DFT results

| compound | space group | system | theory | remark | result | experiment |
|---|---|---|---|---|---|---|
| zinc-blende BP | F-43m | (110) surface, 9.5 Å film | hybrid DFT (HSE06) | - | calculated band gap 1.26 eV | bulk BP (zinc blende, F-43m): band gap 2.0 eV |
| S₄TaW | C2/m | - | DFT (PBE) | - | density of states within about 0.4 eV of the Fermi level 0.395 states/eV per atom | - |
| 4H-SZn | P6₃mc | P_S defect (site 1 of 2), 25% P substitution | DFT (r2SCAN) | - | lattice constant a 3.758 Å; lattice constant c 12.79 Å; mean distance from the doped site to its 4 nearest neighbours 2.369 Å; change in volume per atom 0.006 % | - |
| Ag₂Cu₂OS | Cmm2 | - | hybrid DFT (HSE06) | - | calculated band gap 1.87 eV | - |
| GePd₂Pt₂Si₃ | Pm | - | RPBE | - | density of states within about 0.4 eV of the Fermi level 0.257 states/eV per atom | - |
| Ag₃Cd(100) surface | Pnnm | 10.0 Å thick film | MACE-MPA-0 (machine-learned potential) | - | surface energy 0.68 J/m² | - |
| HfZrSe4 | P21/m | sheet, 2 layers | DFT (LDA) | doubtful: the gap is so narrow that the bands may be inverted | electron effective mass 0.34 electron masses | - |
| V3Al | Pm-3n | Pb substituting for Al, 1 in 8 | SevenNet-l3i5 (machine-learned potential) | - | substitution energy 1.03 eV | - |
| Al₁₂MoTa₂W | Pmmm | - | AM05 | doubtful | density of states within about 0.4 eV of the Fermi level 0.375 states/eV per atom | - |
| As₂GaIn₃Sb₂(010) surface | Cm | 6.6 Å thick film | hybrid DFT (HSE06) | - | calculated smallest direct gap 1.107 eV | - |
| LiLaInGa5 | P4/mmm | - | DFT (PBE) | - | density of states within about 0.4 eV of the Fermi level 0.411 states/eV per atom | - |
| CRu₂Si(100) surface | P2₁ | 13.2 Å thick film | PET-MAD-S 1.6 (machine-learned potential) | - | surface energy 2.18 J/m² | - |
| rhombohedral graphite (C) | R3̄m | - | DFT (LDA) | - | volume 8.6 Å³ per atom | volume 8.74 Å³/atom (diffraction) |
| Sn2GeSeTe2 | P3m1 | (11-20) surface, 6.4 Å film | DFT (PBEsol) | - | electron affinity 4.22 eV | - |
| Bi-I | - | - | DFT (PBEsol) | - | lattice constant a 4.525 Å; lattice constant c 11.65 Å; density 10.08 g/cm³; mean distance to the nearest neighbour 3.080 Å; shortest distance between two atoms 3.080 Å | a = 4.546, c = 11.862 Å (α, 298 K, hexagonal cell, average of several determinations), density 9.8 g/cm³ (native bismuth) |
| SnOS | P213 | (001) surface, 11.5 Å film | DFT (PBEsol) | - | ionization energy 6.23 eV | - |
| HfCoNiSi2 | I-4m2 | - | DFT (PBE) | - | formation energy -0.72 eV per atom | - |
| Mo₃Te₈W | P6̄m2 | Sb_Te defect (site 2 of 4), 12.5% Sb substitution | DFT (r2SCAN) | - | calculated widest gap near the Fermi level 0.280 eV; calculated gap between filled and empty levels 0.000 eV | - |
| MoPt₄V | C2/m | - | DFT (PBE) | - | lattice constant a 9.239 Å; lattice constant b 2.758 Å; lattice constant c 7.814 Å; density 17.06 g/cm³; mean distance to the nearest neighbour 2.721 Å; β of the conventional cell 115.0 ° | - |
| B₄NbTi | Immm | - | DFT (PBEsol) | - | density of states within about 0.4 eV of the Fermi level 0.241 states/eV per atom; Drude plasma energy (mean over directions) 6.648 eV; resistivity times mean free path, ρλ (mean over directions) 8.918 10⁻¹⁶ Ω m²; energy of mixing from TiB2 and NbB2 in the P6/mmm structure -16.50 meV/atom | - |
| AsO₈PSb₂ | - | ultrathin sheet | DFT (PBEsol) | - | energy of mixing from SbAsO4 and SbPO4 as such sheets 6.250 meV/atom | - |
| CoPW(001) surface | Pnma | 13.4 Å thick film | DFT (r2SCAN) | - | surface energy 2.57 J/m² | - |
| YScGa4N6 | Cm | - | DFT (PBE) | - | bulk modulus 151 GPa | - |
| Al6As2PSb3 | P31m | - | SCAN | - | formation energy -0.36 eV per atom | - |